DFT results

According to PBEsol, β-Cu<sub>2</sub>P<sub>2</sub>O<sub>7</sub> has a formation energy from the elements of -1.63 eV atom⁻¹.
According to a learned potential, harmonic, on a structure that the potential relaxed and DFT didn't, Hg<sub>2</sub>MnTeO<sub>6</sub> (space group Pn-3, cubic) has a frequency of the softest zone-centre optic mode with a machine-learning interatomic potential (negative when imaginary) of -106 1/cm, a highest Γ-point phonon frequency without LO-TO splitting (machine-learning potential) of 717 1/cm, a lowest phonon frequency at cell-doubling wavevectors from a machine-learning potential (negative if imaginary) of -129 1/cm, a most negative phonon frequency (MLIP, 0 if no imaginary modes) of -129 1/cm and a MLIP maximum phonon frequency of 720 1/cm.
At the r2SCAN level, ScBeC<sub>2</sub> (space group P4/nmm, tetragonal) shows an average volume per atom of 9.4 Å^3/atom.
According to r2SCAN+U, elpasolite Cs<sub>2</sub>KVF<sub>6</sub> has a calculated E<sub>g</sub> (direct) of 1.90 eV.
According to HSEsol, Cu2HgHfTe4 (space group P-42m) has a formation energy from the elements of -0.51 eV atom⁻¹.
According to r2SCAN+rVV10, AgTaCl<sub>7</sub> (space group Imma, orthorhombic) has an average volume per atom of 27.0 Å^3/atom.
At the HSE06 level, NaAu<sub>3</sub>O<sub>2</sub> (space group Ibam, orthorhombic) shows an average volume per atom of 16.4 Å^3/atom.
At the PBE level, YPt<sub>2</sub>Ga (space group Pnma, orthorhombic) shows an average volume per atom of 18.6 Å^3/atom.
At the r2SCAN level, Na2PdSn2 (space group I41/a) shows a volumetric mass density of 5.72 g/cm3, an energy of cohesion of 2.84 eV atom⁻¹ and a total DOS at the Fermi energy of 0.334 per eV per atom.
According to r2SCAN, ScMoC<sub>2</sub> (space group P6<sub>3</sub>/mmc, hexagonal) has a contribution of carbon p states to the DOS at the Fermi energy of 0.268 per eV per atom of any kind.
At the r2SCAN+rVV10 level, RbTlPbO<sub>2</sub> (space group C2/m, monoclinic) shows a volumetric mass density of 8.10 g/cm3, an energy relative to competing phases of 33 meV atom⁻¹ and an energy of cohesion of 3.57 eV atom⁻¹.
According to r2SCAN, LiY<sub>2</sub>AlSi<sub>2</sub> (space group P-62m, hexagonal) has a formation energy from the elements of -0.59 eV atom⁻¹.
According to PBEsol+DMFT at 600 K with a fixed double counting, KNi<sub>4</sub>Te<sub>2</sub>Se<sub>2</sub> (space group I4/mmm, tetragonal) (double counting: fixed, kelvin: 600) has a spectral weight on magnetic ions normalised to the total at the poorer edge of the DMFT energy gap, assigned 0 if there is no gap or a broad band sets it of 0.0 %.
At the r2SCAN+U level, Ca3Fe2O5 (space group Imm2) shows a maximum local magnetic moment of 3.32 μB, a saturation magnetisation μ_0M_s of 0.00 T and an energy by which FM order is favored over the best competing order of -100.1 meV per magnetic atom.
At the r2SCAN level, Be3Al4O9 (space group Cm) shows a shear modulus G of 144 GPa and a modulus of elasticity in tension of 350 GPa.
At the r2SCAN level, Li2ReO4 (space group Cmce) shows a maximum local magnetic moment of 0.28 μB, a saturation magnetisation μ_0M_s of 0.00 T and an energy by which FM order is favored over the best competing order of -59.7 meV per magnetic atom.
According to PBE, LiMnPdSn (space group F-43m) has a formation energy from the elements of -0.34 eV atom⁻¹.
At the r2SCAN level, SrRhF<sub>6</sub> (space group R-3, rhombohedral) shows a volumetric mass density of 4.08 g/cm3 and an energy of cohesion of 4.24 eV atom⁻¹.
At the r2SCAN level, Cs<sub>2</sub>CeInCl<sub>6</sub> (space group Fm-3m, cubic) shows a net spin moment of 0.10 μB per atom.
According to the learned potential PET-OMATPES, at its own relaxed structure and not DFT's, CaHfNi2Sb2 (space group R3m) has a MLIP equilibrium volume V<sub>0</sub> of 20.29 Å^3/atom, a formation energy of the structure optimised solely with a machine-learnt potential of -0.758 eV atom⁻¹ and a ML-predicted energy above hull at the ML-relaxed geometry of 4 meV atom⁻¹.
According to r2SCAN, MnCo (space group Pm-3m, cubic) has a maximum local magnetic moment of 3.02 μB, a saturation magnetisation μ_0M_s of 2.05 T, an unsigned degree of spin polarisation at E<sub>F</sub> of 85 % and an energy by which FM order is favored over the best competing order of 48 meV per magnetic atom.
According to PBEsol, LuPaRh<sub>2</sub> (space group P2<sub>1</sub>/c, monoclinic) has an average volume per atom of 19.7 Å^3/atom.
According to PBE, rock-salt SrTe has a calculated E<sub>g</sub> (direct) of 2.50 eV. Measurements on it find a smallest direct gap of 3.6 eV (optical spectroscopy).
At the HSE06 level, chalcostibite-type CuSbSe<sub>2</sub> shows a calculated E<sub>gap</sub> of 0.88 eV. Experimentally, it has a band gap of 1.09 eV.
According to r2SCAN+U+rVV10, CaMnBr<sub>4</sub> (space group Fdd2, orthorhombic) has a formation energy from the elements of -1.74 eV atom⁻¹.
At the r2SCAN level, NaLi<sub>2</sub>Pt<sub>2</sub>Zn<sub>3</sub> (space group R3m, rhombohedral) shows a bulk modulus K of 79 GPa.
According to r2SCAN, Cr3O4 (space group I41/amd) has a volumetric mass density of 5.08 g/cm3, an energy relative to competing phases of 97 meV atom⁻¹ and an energy of cohesion of 5.34 eV atom⁻¹.
According to HSE06, LiI (space group Fm-3m) has a calculated E<sub>g</sub> (direct) of 5.30 eV, a volumetric mass density of 4.11 g/cm3 and an energy relative to competing phases of 38 meV atom⁻¹. In the lab, it shows a band gap of 6.4 eV and a density of 4.06 g/cm³ (B1).
According to PBE, Li<sub>2</sub>MnS<sub>3</sub> (space group C2/m, monoclinic) has a volumetric mass density of 2.87 g/cm3, an energy relative to competing phases of 16 meV atom⁻¹ and an energy of cohesion of 3.67 eV atom⁻¹.
According to PBE+U, LiNi2MnO4 (space group P1) has a net spin moment of 0.50 μB per atom.
According to r2SCAN+rVV10, UNbO4Cl2 (space group P21/m) has an average volume per atom of 17.3 Å^3/atom.
According to PBE, Hg<sub>2</sub>WMoF<sub>6</sub> (space group Fm-3m, cubic) has a volumetric mass density of 8.53 g/cm3, an energy relative to competing phases of 525 meV atom⁻¹ and an energy of cohesion of 3.58 eV atom⁻¹.